We ran DFT-r2SCAN on Ca8P5Cl (space group I-4, no. 82) (absolute temperature 600 K) and found that its κ_lat (a axis) is 1.1 W/(m K), its LTC along the b-axis is 1.1 W/(m K) and its phonon thermal conductivity parallel to c is 1.3 W/(m K).
When CrTeS (space group P3m1) (at 300 K) is calculated with r²SCAN+rVV10 (remark: metallic, and in good metals electrons carry most of the heat; the lattice part leaves out scattering by electrons, so may be too high), the κ_lat (a axis) is 6.7 W/(m K), the LTC along the b-axis is 6.7 W/(m K) and the phonon thermal conductivity parallel to c is 1.3 W/(m K).
We ran DFT-r2SCAN on Ti3W (space group Fm-3m, no. 225) (absolute temperature 300 K) (remark: metallic, and in good metals electrons carry most of the heat; the lattice part leaves out scattering by electrons, so may be too high) and found that its phonon thermal conductivity is 6.0 W/(m K), its lattice thermal conductivity κ_pure of isotopically pure material is 6.1 W/(m K), its lattice thermal conductivity at a crystallite size of 100 nm is 5.1 W/(m K), its lattice heat diffusivity is 2.5 mm²/s, its isochoric volumetric heat capacity is 2.38 MJ/(m³ K) and its anharmonic linewidth/frequency (heat-capacity-weighted, %) is 2.0.
We ran DFT-r2SCAN on Tl6TeO12 (space group R-3, no. 148) (absolute temperature 600 K) and found that its phonon thermal conductivity is 1.7 W/(m K), its lattice thermal conductivity κ_pure of isotopically pure material is 1.7 W/(m K), its lattice thermal conductivity at a crystallite size of 100 nm is 1.4 W/(m K), its lattice heat diffusivity is 0.58 mm²/s, its isochoric volumetric heat capacity is 2.87 MJ/(m³ K) and its anharmonic linewidth/frequency (heat-capacity-weighted, %) is 7.8.
We ran DFT-r2SCAN on Zr(AsO4)F (space group C2/m, no. 12) (absolute temperature 300 K) and found that its κ_lat (a axis) is 5.0 W/(m K), its LTC along the b-axis is 4.3 W/(m K) and its phonon thermal conductivity parallel to c is 4.2 W/(m K).
When TiP2S6 (space group Fdd2, no. 43) (absolute temperature 600 K) is calculated with DFT-r2SCAN, the phonon thermal conductivity is 1.3 W/(m K), the lattice thermal conductivity κ_pure of isotopically pure material is 1.3 W/(m K), the lattice thermal conductivity at a crystallite size of 100 nm is 1.1 W/(m K), the lattice heat diffusivity is 0.87 mm²/s, the isochoric volumetric heat capacity is 1.50 MJ/(m³ K) and the anharmonic linewidth/frequency (heat-capacity-weighted, %) is 3.3.
We ran r²SCAN+rVV10 on BaSrMgSbP (space group Cmc2_1, no. 36) (absolute temperature 600 K) and found that its phonon thermal conductivity is 1.4 W/(m K), its lattice thermal conductivity κ_pure of isotopically pure material is 1.4 W/(m K), its lattice thermal conductivity at a crystallite size of 100 nm is 1.1 W/(m K), its lattice heat diffusivity is 1.1 mm²/s, its isochoric volumetric heat capacity is 1.28 MJ/(m³ K) and its anharmonic linewidth/frequency (heat-capacity-weighted, %) is 3.0.
When Nd3Si2O8Cl (space group Pnma, no. 62) (absolute temperature 600 K) is calculated with DFT-r2SCAN, the phonon thermal conductivity is 2.2 W/(m K), the lattice thermal conductivity κ_pure of isotopically pure material is 2.2 W/(m K), the lattice thermal conductivity at a crystallite size of 100 nm is 1.9 W/(m K), the lattice heat diffusivity is 0.87 mm²/s, the isochoric volumetric heat capacity is 2.55 MJ/(m³ K) and the anharmonic linewidth/frequency (heat-capacity-weighted, %) is 3.2.
When AgCrHfS4 (space group Imma, no. 74) (absolute temperature 600 K) is calculated with DFT-r2SCAN, the phonon thermal conductivity is 1.6 W/(m K), the lattice thermal conductivity κ_pure of isotopically pure material is 1.6 W/(m K), the lattice thermal conductivity at a crystallite size of 100 nm is 1.2 W/(m K), the lattice heat diffusivity is 0.80 mm²/s, the isochoric volumetric heat capacity is 1.98 MJ/(m³ K) and the anharmonic linewidth/frequency (heat-capacity-weighted, %) is 5.2.
We ran DFT-r2SCAN on Sr2CdUO6 (space group P21/c) (at 300 K) and found that its phonon thermal conductivity is 2.7 W/(m K), its lattice thermal conductivity κ_pure of isotopically pure material is 2.7 W/(m K), its lattice thermal conductivity at a crystallite size of 100 nm is 2.2 W/(m K), its lattice heat diffusivity is 1.2 mm²/s, its isochoric volumetric heat capacity is 2.34 MJ/(m³ K) and its anharmonic linewidth/frequency (heat-capacity-weighted, %) is 3.9.
We ran r²SCAN+rVV10 on CuP4Se4I (space group Cmce) (at 300 K) and found that its κ_lat (a axis) is 1.3 W/(m K), its LTC along the b-axis is 0.45 W/(m K) and its phonon thermal conductivity parallel to c is 0.86 W/(m K).
In experiments on InSe (R3m), the thermal conductivity is 0.76 W/(m K) (along c, 295 K, time-domain thermoreflectance). In experiments on InSe (γ, R3m), the thermal conductivity is 8.5 W/(m K) (in the basal plane). We ran r²SCAN+rVV10 on monoclinic InSe (space group C2/m) (at 300 K) and found that its κ_lat (a axis) is 7.7 W/(m K), its LTC along the b-axis is 5.8 W/(m K) and its phonon thermal conductivity parallel to c is 2.6 W/(m K).
We ran r²SCAN+rVV10 on Nb2PdSe2S4 (space group C2/m, no. 12) (absolute temperature 300 K) and found that its phonon thermal conductivity is 16 W/(m K), its lattice thermal conductivity κ_pure of isotopically pure material is 16 W/(m K), its lattice thermal conductivity at a crystallite size of 100 nm is 8.2 W/(m K), its lattice heat diffusivity is 8.5 mm²/s, its isochoric volumetric heat capacity is 1.83 MJ/(m³ K) and its anharmonic linewidth/frequency (heat-capacity-weighted, %) is 0.86.
When Ta2NiRuSn2 (space group I-42d, no. 122) (absolute temperature 600 K) is calculated with DFT-r2SCAN, the phonon thermal conductivity is 6.2 W/(m K), the lattice thermal conductivity κ_pure of isotopically pure material is 6.3 W/(m K), the lattice thermal conductivity at a crystallite size of 100 nm is 4.1 W/(m K), the lattice heat diffusivity is 2.8 mm²/s, the isochoric volumetric heat capacity is 2.19 MJ/(m³ K) and the anharmonic linewidth/frequency (heat-capacity-weighted, %) is 1.4.
When Ga4GeSb2Se (space group I-42m, no. 121) (absolute temperature 600 K) is calculated with r²SCAN+rVV10, the phonon thermal conductivity is 4.5 W/(m K), the lattice thermal conductivity κ_pure of isotopically pure material is 4.5 W/(m K), the lattice thermal conductivity at a crystallite size of 100 nm is 2.8 W/(m K), the lattice heat diffusivity is 2.9 mm²/s, the isochoric volumetric heat capacity is 1.57 MJ/(m³ K) and the anharmonic linewidth/frequency (heat-capacity-weighted, %) is 2.1.
When Sr3MgIrO6 (space group R-3c, no. 167) (absolute temperature 600 K) is calculated with DFT-r2SCAN, the phonon thermal conductivity is 2.1 W/(m K), the lattice thermal conductivity κ_pure of isotopically pure material is 2.1 W/(m K), the lattice thermal conductivity at a crystallite size of 100 nm is 1.9 W/(m K), the lattice heat diffusivity is 0.73 mm²/s, the isochoric volumetric heat capacity is 2.91 MJ/(m³ K) and the anharmonic linewidth/frequency (heat-capacity-weighted, %) is 6.8.
When Cd2Si2AsP3 (space group C2) (at 300 K) is calculated with DFT-r2SCAN, the κ_lat (a axis) is 9.9 W/(m K), the LTC along the b-axis is 10 W/(m K) and the phonon thermal conductivity parallel to c is 10 W/(m K).
When La2NTeF (space group I-4m2) (at 300 K) is calculated with DFT-r2SCAN, the κ_lat (a axis) is 5.0 W/(m K), the LTC along the b-axis is 5.0 W/(m K) and the phonon thermal conductivity parallel to c is 2.0 W/(m K).
When SrLa2O4 (space group Pnma, no. 62) (absolute temperature 300 K) is calculated with DFT-r2SCAN, the κ_lat (a axis) is 1.3 W/(m K), the LTC along the b-axis is 2.5 W/(m K) and the phonon thermal conductivity parallel to c is 1.2 W/(m K).
We ran r²SCAN+U on Sr3FeScO6 (space group R-3c, no. 167) (absolute temperature 300 K) and found that its phonon thermal conductivity is 6.0 W/(m K), its lattice thermal conductivity κ_pure of isotopically pure material is 6.0 W/(m K), its lattice thermal conductivity at a crystallite size of 100 nm is 4.7 W/(m K), its lattice heat diffusivity is 2.4 mm²/s, its isochoric volumetric heat capacity is 2.52 MJ/(m³ K) and its anharmonic linewidth/frequency (heat-capacity-weighted, %) is 2.5.
When CaIn2As2 (space group R-3m, no. 166) (absolute temperature 300 K) is calculated with r²SCAN+rVV10, the phonon thermal conductivity is 5.5 W/(m K), the lattice thermal conductivity κ_pure of isotopically pure material is 5.6 W/(m K), the lattice thermal conductivity at a crystallite size of 100 nm is 3.5 W/(m K), the lattice heat diffusivity is 3.7 mm²/s, the isochoric volumetric heat capacity is 1.50 MJ/(m³ K) and the anharmonic linewidth/frequency (heat-capacity-weighted, %) is 1.4.
We ran r²SCAN+U on NiTi3V2(PO4)6 (space group R3, no. 146) (absolute temperature 600 K) and found that its phonon thermal conductivity is 2.4 W/(m K), its lattice thermal conductivity κ_pure of isotopically pure material is 2.4 W/(m K), its lattice thermal conductivity at a crystallite size of 100 nm is 2.1 W/(m K), its lattice heat diffusivity is 0.80 mm²/s, its isochoric volumetric heat capacity is 2.95 MJ/(m³ K) and its anharmonic linewidth/frequency (heat-capacity-weighted, %) is 4.6.
When BiMgCo3O8 (space group R-3m, no. 166) (absolute temperature 600 K) is calculated with r²SCAN+U, the phonon thermal conductivity is 9.9 W/(m K), the lattice thermal conductivity κ_pure of isotopically pure material is 9.9 W/(m K), the lattice thermal conductivity at a crystallite size of 100 nm is 6.9 W/(m K), the lattice heat diffusivity is 2.9 mm²/s, the isochoric volumetric heat capacity is 3.36 MJ/(m³ K) and the anharmonic linewidth/frequency (heat-capacity-weighted, %) is 1.6.
When trititanium pentoxide (Ti3O5) (space group C2/m, no. 12) (absolute temperature 300 K) is calculated with r²SCAN+U, the phonon thermal conductivity is 9.0 W/(m K), the lattice thermal conductivity κ_pure of isotopically pure material is 9.1 W/(m K), the lattice thermal conductivity at a crystallite size of 100 nm is 6.4 W/(m K), the lattice heat diffusivity is 3.2 mm²/s, the isochoric volumetric heat capacity is 2.78 MJ/(m³ K) and the anharmonic linewidth/frequency (heat-capacity-weighted, %) is 2.0.
When CsEuSiS4 (space group P2_12_12_1, no. 19) (absolute temperature 300 K) is calculated with r²SCAN+rVV10, the κ_lat (a axis) is 0.89 W/(m K), the LTC along the b-axis is 1.3 W/(m K) and the phonon thermal conductivity parallel to c is 0.54 W/(m K).
When BaV2SiO8 (space group P-3, no. 147) (absolute temperature 600 K) is calculated with DFT-r2SCAN, the κ_lat (a axis) is 2.2 W/(m K), the LTC along the b-axis is 2.2 W/(m K) and the phonon thermal conductivity parallel to c is 1.1 W/(m K).
We ran r²SCAN+rVV10 on Zn4Te3Se (space group P-43m, no. 215) (absolute temperature 300 K) and found that its phonon thermal conductivity is 13 W/(m K), its lattice thermal conductivity κ_pure of isotopically pure material is 14 W/(m K), its lattice thermal conductivity at a crystallite size of 100 nm is 5.6 W/(m K), its lattice heat diffusivity is 9.0 mm²/s, its isochoric volumetric heat capacity is 1.49 MJ/(m³ K) and its anharmonic linewidth/frequency (heat-capacity-weighted, %) is 1.0.
We ran DFT-r2SCAN on Ti2Ru3Sb2 (space group R3m, no. 160) (absolute temperature 300 K) and found that its phonon thermal conductivity is 11 W/(m K), its lattice thermal conductivity κ_pure of isotopically pure material is 12 W/(m K), its lattice thermal conductivity at a crystallite size of 100 nm is 6.9 W/(m K), its lattice heat diffusivity is 5.0 mm²/s, its isochoric volumetric heat capacity is 2.29 MJ/(m³ K) and its anharmonic linewidth/frequency (heat-capacity-weighted, %) is 0.39.
When MgTe (space group R-3m) (at 300 K) is calculated with r²SCAN+rVV10, the phonon thermal conductivity is 6.6 W/(m K), the lattice thermal conductivity κ_pure of isotopically pure material is 6.7 W/(m K), the lattice thermal conductivity at a crystallite size of 100 nm is 3.6 W/(m K), the lattice heat diffusivity is 5.6 mm²/s, the isochoric volumetric heat capacity is 1.18 MJ/(m³ K) and the anharmonic linewidth/frequency (heat-capacity-weighted, %) is 1.5.
We ran DFT-r2SCAN on CaGe(BO3)2 (space group R-3, no. 148) (absolute temperature 600 K) and found that its phonon thermal conductivity is 6.4 W/(m K), its lattice thermal conductivity κ_pure of isotopically pure material is 6.5 W/(m K), its lattice thermal conductivity at a crystallite size of 100 nm is 5.0 W/(m K), its lattice heat diffusivity is 1.8 mm²/s, its isochoric volumetric heat capacity is 3.47 MJ/(m³ K) and its anharmonic linewidth/frequency (heat-capacity-weighted, %) is 2.3.
When SrMnN2 (space group P21/c) (at 600 K) is calculated with DFT-r2SCAN, the κ_lat (a axis) is 1.5 W/(m K), the LTC along the b-axis is 1.4 W/(m K) and the phonon thermal conductivity parallel to c is 1.4 W/(m K).
We ran DFT-r2SCAN on MgCrN2 (space group P6_3/mmc, no. 194) (absolute temperature 300 K) and found that its κ_lat (a axis) is 60 W/(m K), its LTC along the b-axis is 60 W/(m K) and its phonon thermal conductivity parallel to c is 40 W/(m K).